compound & symmetry & system & experiment & method & remark & result \\
\hline
Y$_5$Si$_3$ & P6$_3$/mcm & - & - & r2SCAN, from the optical spectrum & - & plasma frequency ω$_p$ of the free electrons 1.74 eV \\
Ta2V3Si & P63/mmc & - & - & DFT-r2SCAN & - & ΔE$_f$ -0.4 eV/atom \\
Bi$_4$CdSe$_7$ & C2/m & - & - & r2SCAN+rVV10 & - & rigidity modulus 20 GPa; modulus of elasticity in tension 52 GPa \\
AgInGeS4 & I-4 & - & - & r2SCAN+rVV10 & - & density 4.16 g/cm^3; E$_{compound}$ − E$_{competing}$ phases 9 meV/atom; cohesive energy per atom 3.66 eV/atom \\
BaNiN & Pnma & - & - & DFT-r2SCAN & - & total magnetic moment per atom 0.0 μB/atom \\
tetradymite-type Sb$_2$Te$_2$Se & - & - & - & Boltzmann equation in r2SCAN+rVV10 & - & wave-like tunneling fraction of the lattice thermal conductivity at 300 K from the Boltzmann transport equation with r2SCAN 8.47 %; ratio of maximum to minimum directional lattice thermal conductivity at 300 K from the Boltzmann transport equation with the r2SCAN functional 3.73; minimum over directions of the lattice thermal conductivity (LTC) at 300 K using r²SCAN with a dispersion correction 0.68 W/(m·K); mean fractional phonon linewidth ⟨Γ/ω⟩ at T = 300 K from vdW-corrected r²SCAN 3.4 %; average lattice thermal conductivity at 300 K from the Boltzmann transport equation with r2SCAN 1.92 W/(m·K) \\
Ho6WO12 & R-3 & - & - & DFT-r2SCAN & - & phononic thermal conductivity κ$_{ph}$ parallel to the crystallographic a axis at 300 K from the BTE at the r2SCAN level 3.85 W/(m·K); b-axis κ$_l$ at T = 300 K obtained by solving the BTE with the r²SCAN functional 3.85 W/(m·K); phonon thermal conductivity along the c axis at 300 K from r2SCAN Boltzmann transport calculations 5.07 W/(m·K); MFP below which phonons contribute 50% of κ$_{lat}$ at 300 K (r²SCAN, BTE) 51.0 nm; direction-averaged phonon thermal conductivity of the isotopically pure crystal at 300 K from the Boltzmann transport equation with r2SCAN 4.26 W/(m·K); proportion of heat-carrying phonon scattering due to four-phonon interactions in an r2SCAN BTE calculation at 300 K 9.0 % \\
BaAuSb & P6$_3$/mmc & - & - & DFT-r2SCAN & - & rigidity modulus 29 GPa; modulus of elasticity in tension 74 GPa \\
CuGaSnSe$_4$ & I-4 & - & - & strained cells' levels (r2SCAN, without spin-orbit coupling) & - & CBM deformation potential E$_{def}$ 2.1 eV \\
RuRh$_2$ & I4/mmm & - & - & DFT-r2SCAN & - & total magnetic moment per atom 0.0 μB/atom \\
stannite-type Cu$_2$CdSiTe$_4$ & - & gap: own, wavelength: 1550, thickness: 500 & - & r2SCAN with independent particles and r2SCANh's gap, where absorption reaches 1 per μm & - & absorption onset (α = 1 μm⁻¹) 1.36 eV \\
Ag2ZnSiO4 & Pc & - & - & r2SCAN's bands fitted to HSE06's (with spin-orbit coupling) & - & E$_g$ used (HSE06+SOC) 2.18 eV \\
LiCa3Ni & P21/m & - & - & r2SCAN with the coupling to phonons & - & γ (r2SCAN, with SOC correction if any) 9.66 mJ/(mol K²) \\
Sc$_2$BiTe & R-3m & - & - & DFT-r2SCAN & - & total magnetic moment per atom 0.0 μB/atom \\
L12 ScAl$_3$ & - & - & - & r2SCAN, for the best-conducting or the mean polarisation & above a zero of ε1 at 1.08 eV that is too damped to count & lowest plasmon resonance energy (max-conductivity or avg. polarization) 15.54 eV \\
Na5VO5 & Pbcm & - & - & DFT-r2SCAN & - & total magnetic moment per atom 0.0 μB/atom \\
KNb4O6 & P4/mmm & - & volume = 12.86 Å³/atom (diffraction) & DFT-r2SCAN & - & volume 13 A^3/atom \\
Dy$_2$CO & R-3m & - & - & DFT-HSE06 & 4f levels left out & calculated minimum direct energy gap 0.39 eV \\
Mg3TeO6 & R-3 & temperature: 600 & - & Boltzmann equation in PET-MAD, on a structure that the potential relaxed and DFT didn't & - & coherence fraction κ$_C$/κ$_L$ at 600 K (MLIP, BTE) 21.58 %; fraction of the scattering of heat-carrying phonons arising from four-phonon (4ph) processes at 600 K in a Boltzmann transport calculation with a machine learning interatomic potential (MLIP) 11.1 %; phonon mean-free-path at a normalised accumulated thermal conductivity of 0.5 at 600 K (Peierls–Boltzmann equation, ML interatomic potential) 13.8 nm; 600 K lattice thermal conductivity (LTC) along a from the Peierls–Boltzmann equation using a machine-learned potential 4.09 W/(m·K); phononic thermal conductivity κ$_{ph}$ parallel to the crystallographic b axis at 600 K from the BTE with a machine learning potential (MLP) 4.09 W/(m·K); lattice contribution to the c-axis thermal conductivity at 600 K from Boltzmann transport theory with a machine learning potential (MLP) 3.73 W/(m·K) \\
Ca$_2$In$_2$SeS$_4$ & P-3m1 & temperature: 300, mass of: Ca, mass: 24.3 & - & Boltzmann equation in r2SCAN+rVV10, with Ca's mass set to 24.3 & - & κ$_l$,avg (300 K, BTE, r2SCAN, mass of one element modified) 7.54 W/(m·K); phonon thermal conductivity κ$_{ph}$ in the highest-κ direction at 300 K, from the Boltzmann equation with r2SCAN and a modified mass for one element 10.24 W/(m·K); κ$_{lat}$ along the lowest-conductivity axis (T = 300 K, BTE, r²SCAN, mass of one atomic species changed) 2.14 W/(m·K); κ$_{lat}$ anisotropy ratio (max/min) at 300 K from the r2SCAN phonon BTE with mass substitution on a single element 4.79; direction-averaged κ$_L$ at 300 K without isotope scattering (r2SCAN phonon BTE, modified atomic mass for one element) 7.62 W/(m·K); average phonon linewidth-to-frequency ratio at 300 K from the r2SCAN Boltzmann transport equation with the mass of one element modified 1.47 % \\
NaGd$_4$S$_5$ & Immm & - & - & DFT-r2SCAN & - & MFP below which phonons contribute 50% of κ$_{lat}$ at 300 K (r²SCAN, BTE) 170.5 nm; proportion of heat-carrying phonon scattering due to four-phonon interactions in an r2SCAN BTE calculation at 300 K 14.3 % \\
TiTaSe & P4/nmm & gap: HSE06, wavelength: 365, period: 100, width: 30, height: 150 & - & Meep, on PBEsol & - & wire-grid polarizer extinction ratio at 365 nm 32.3 dB; transmission of the wire grid at 365 nm 65 % \\
AgZn$_2$AlTe$_4$ & I-42m & - & - & AMSET without the carriers' screening of phonons (r2SCAN's bands fitted to HSE06's, with spin-orbit coupling) & - & p-type carrier mobility at 600 K computed with AMSET 31 cm²/Vs; peak thermoelectric power factor (PF) for holes calculated with AMSET at 600 K 14.1 μW/(cm K²); p-type Seebeck coefficient S (10¹⁹ cm⁻³, 600 K, AMSET) 376 uV/K; figure of merit zT at 600 K and optimal hole doping, using an assumed value of κ$_l$ 0.56; AMSET hole mobility along the second-best axis at 600 K 30 cm²/Vs; intrinsic hole–polar-phonon scattering rate at 600 K 91.4 per ps \\
InSCl & P2$_1$/c & - & - & r2SCAN+rVV10, quasi-harmonic to first order & - & α$_V$/3 at 300 K (r2SCAN) 22.0 ppm/K; r2SCAN Grüneisen parameter γ at 300 K 0.86; r2SCAN thermal pressure coefficient at 300 K 1.34 MPa/K \\